Simulation summary

DFT (r2SCAN) gives the (301) surface of BeSeO4 (beryllium selenate) in I-4 (remark: may be polar) a surface energy σ of 0.67 J/m².

DFT (r2SCAN) predicts that HgAg2SiSeS3 in Cm has an E_f of -0.39 eV atom⁻¹.

As measured, GeSe (Pnma) has a cohesive energy of 642 kJ/mol (heats of formation). As measured, GeSe (orthorhombic, Pnma) has a density of 5.52 g/cm³. DFT (r2SCAN) predicts that GeSe (germanium selenide) in R-3m has a mass density of 5.01 g cm⁻³, a ΔE vs. competing phases of 5 meV atom⁻¹ and a cohesion energy of 3.44 eV atom⁻¹.

r2SCAN+rVV10 gives BaSn3S4 in R-3m a mass density of 4.89 g cm⁻³, a ΔE vs. competing phases of 144 meV atom⁻¹ and a cohesion energy of 4.01 eV atom⁻¹.

hybrid DFT (HSE06) gives Co2Sc2O3S2 in Imm2 a calculated band gap Eg of 0.00 eV.

r2SCAN+rVV10 predicts that NbTa2Te6 in C2/m has a bulk modulus of 40 GPa.

derived from the RPA on the volume (on r2SCAN's orbitals) gives HfAl4O8 in C2/m a mass density ρ within the random phase approximation (RPA) of 4.914 g cm⁻³.

G₀W₀@r2SCAN (with r2SCAN's spin-orbit coupling added) predicts that ordered ZnTe0.2Se0.8 in I-4 has a calculated lowest direct G₀W₀ quasiparticle gap including SOC of 2.48 eV and a calculated energy difference between the lowest direct and fundamental quasiparticle gaps (G₀W₀ including spin–orbit coupling) of 0.00 eV.

In experiments on In0.75Al0.25P (alloy, P63mc), the band gap is 2.05 eV (nanostructure, 300 K, cathodoluminescence). HSE06, with r2SCAN's spin-orbit correction gives ordered In0.75Al0.25P in P-43m a calculated energy gap of the cell's light-absorbing material of 1.99 eV.

G₀W₀@r2SCAN predicts that TaCuCs2Se4 in Fddd (start: r²SCAN) has a smallest vertical quasi-particle gap at the G₀W₀ level with an r²SCAN reference of 3.49 eV and a ΔEg (direct minus fundamental, G0W0 from r²SCAN) of 0.29 eV.

DFT (r2SCAN) gives orthorhombic cadmium stannate an E_f of -1.55 eV atom⁻¹.

the RPA on a reaction (on r2SCAN's orbitals, with some energies from r2SCAN) gives Ga5Ag6 in Cm (reaction: emptying_Ga) (remark: from its rivals) a mean energy to give off all its Ga as a solid by the RPA of 0.07 eV per Ga atom.

DFT (r2SCAN) predicts that HfZr3C2 in R-3m has an atomic volume of 17.2 Å3/atom.

DFT (r2SCAN) gives TiHoGe in P4/nmm (remark: 4f moments left out) a magnetic moment per atom of 0.16 μ_B/atom.

hybrid DFT (HSE06) predicts that KMgPO4·6H2O in P21 has a calculated lowest direct bandgap of 6.69 eV.

r2SCAN+U predicts that GeV3O9 in P-1 has a bulk modulus of 36 GPa.

PBEsol+DMFT at 600 K with a fixed double counting gives Fe6LiGe6 in P6/mmm (double counting: fixed, bands: pbesol, kelvin: 600) a magnetic-ion character at the poorer band edge in DMFT, set to 0 if gapless or if a wide band determines the gap of 0.00 % and a DMFT average long-lived local moment per Fe atom of 1.24 μ_B.

DFT (r2SCAN) gives PdCa3 in Pnma an E_f of -0.42 eV atom⁻¹.

the RPA on formation and cohesion (on r2SCAN's orbitals) predicts that antiperovskite InNi3N (remark: from fcc In) has a RPA formation energy of -0.097 eV atom⁻¹.

DFT (r2SCAN) predicts that a Ca2MgB2O6(001) slab in C2/m has a surface energy σ of 0.73 J/m².

DFT (r2SCAN) gives chalcopyrite magnesium germanium phosphide an E_f of -0.40 eV atom⁻¹.

hybrid DFT (HSE06) gives Al2SbP in I-42d a calculated lowest direct bandgap of 1.80 eV.

DFT (r2SCAN) predicts that the (210) surface of orthorhombic MgSiN2 in Pna21 has a surface energy σ of 2.25 J/m².

DFT (r2SCAN) gives ZrHf3O in Cm a magnetic moment per atom of 0.00 μ_B/atom.